Benchmark for PbNi(SeO3)2 (Cmc21)

Volume
- calculated, r²SCAN+U: 14.54 Å³/atom
- calculated, DFT-PBE: 15.08 Å³/atom
- lab: 14.40 Å³/atom (293 K, diffraction)